A15 Cr3Ir was studied in rev-vdW-DF2, where its enthalpy of formation equals -0.07 eV per atom.
Within PBE0, LiO8W2Yb (P2/c) is found to have an enthalpy of formation of -2.50 eV per atom.
Within DFT (PBEsol), Cr2K3P3S12 (P21/c) is found to have an enthalpy of formation of -0.72 eV per atom.
KO6Te2Y (Pnma) was studied in DFT (PBEsol), where its enthalpy of formation equals -1.92 eV per atom.
Within BLYP, AlBr3 (P21/c) (remark: it relaxed far from the starting structure) is found to have an enthalpy of formation of -1.28 eV per atom. Experiment gives AlBr3 (P21/c) a formation enthalpy of -123.4 kcal/mol (298 K).
Ca3LiO6Os (R-3c) was studied in BLYP, where its enthalpy of formation equals -2.43 eV per atom.
Within r2SCAN+D4, perovskite LaO3Rh is found to have an enthalpy of formation of -2.43 eV per atom.
Within revPBE+D3, α-V2O5 (Pmmn) is found to have an enthalpy of formation of -2.09 eV per atom. Experimentally, V2O5 (Pmmn) has a formation enthalpy of -373 kcal/mol (298 K).
Within r2SCAN meta-GGA, FeB-type BMn is found to have an enthalpy of formation of -0.47 eV per atom. Measurements on it find a formation enthalpy of -75.3 kJ/mol (orthorhombic, 298.15 K).
Within revPBE+D3, greenockite (CdS) is found to have an enthalpy of formation of -0.62 eV per atom. As measured, it has a formation enthalpy of -162 kJ/mol (α (hexagonal), 298 K).
Within r2SCAN+rVV10, A15 SnV3 is found to have an enthalpy of formation of -0.16 eV per atom. When it is measured, the formation enthalpy is -66.9 kJ/mol (cubic, 298 K).
Within r2SCAN meta-GGA, Cu2Se4SnZn (I-42m) is found to have an enthalpy of formation of -0.47 eV per atom. Measurements on Cu2Se4SnZn (I-4) find a formation enthalpy of -392 kJ/mol, or -0.5079 eV/atom (calorimetry of direct synthesis from the elements).
Within r2SCAN meta-GGA, K4Nb2S11 (Pca21) is found to have an enthalpy of formation of -1.08 eV per atom.
K2O2 (Cmce) was studied in BEEF-vdW, with its ensemble's spread, where its enthalpy of formation equals -1.10 eV per atom. In experiments on it, the formation enthalpy is -495.8 kJ/mol (298 K).
PbPd3 (Pm-3m) was studied in vdW-DF3-opt2, where its enthalpy of formation equals -0.28 eV per atom. In the lab, it shows a formation enthalpy of -118 kJ/mol (give or take 0.032, by direct synthesis calorimetry).
Within optB86b-vdW, luberoite (Pt5Se4) is found to have an enthalpy of formation of -0.29 eV per atom. When it is measured, the formation enthalpy is -265.4 kJ/mol (298 K).
Within HSE06 hybrid DFT, L21 Fe2MnSi is found to have an enthalpy of formation of 0.01 eV per atom.
zero-dimensional perovskite Cs4PbBr6 (R-3c) was studied in revPBE+D3, where its enthalpy of formation equals -1.62 eV per atom.
Within r2SCAN+D3, AlClO (Pmmn) is found to have an enthalpy of formation of -2.67 eV per atom. In the lab, AlClO (Pmmn) shows a formation enthalpy of -794.8 kJ/mol (powder, 298 K, solution calorimetry).
Within r2SCANh, LiCrGe2O6 (P21/c) is found to have an enthalpy of formation of -2.09 eV per atom.
Ba2InSbSe5 (Cmc21) was studied in rVV10, where its enthalpy of formation equals -1.20 eV per atom.
Within HSE06 hybrid DFT, α-quartz GeO2 is found to have an enthalpy of formation of -1.68 eV per atom. Measurements on it find a formation enthalpy of -1.9 eV/atom (298 K, thermochemical tables).
Within DFT (PBEsol), CsLu7S11 (Cmce) is found to have an enthalpy of formation of -2.04 eV per atom.
Within vdW-DF3-opt2, Hf3Si2 (P4/mbm) is found to have an enthalpy of formation of -0.80 eV per atom.
Within r2SCAN0, eulytine (Bi4O12Si3) is found to have an enthalpy of formation of -2.17 eV per atom.
Within HSE06+D3, AgBiP2Se6 (R-3) is found to have an enthalpy of formation of -0.23 eV per atom.
Within PBE+D3, Ag5CsTe3 (P42/mnm) is found to have an enthalpy of formation of -0.25 eV per atom.
defect chalcopyrite Ga2Se4Zn was studied in r2SCANh, where its enthalpy of formation equals -0.81 eV per atom.
Ruddlesden-Popper Ba2S4Zr was studied in r2SCAN meta-GGA, where its enthalpy of formation equals -2.23 eV per atom.
Within DFT (PBE), Heusler Co2SnTi is found to have an enthalpy of formation of -0.37 eV per atom. When it is measured, the formation enthalpy is -154 kJ/mol, or -0.398 eV/atom (powder, 298 K, high-temperature direct synthesis calorimetry).
fluorite-type BaF2 was studied in BEEF-vdW, with its ensemble's spread, where its enthalpy of formation equals -4.07 eV per atom. Experiment gives it a formation enthalpy of -1208 kJ/mol (298 K).
BaIn2La2S7 (Pbam) was studied in SCAN, where its enthalpy of formation equals -1.83 eV per atom.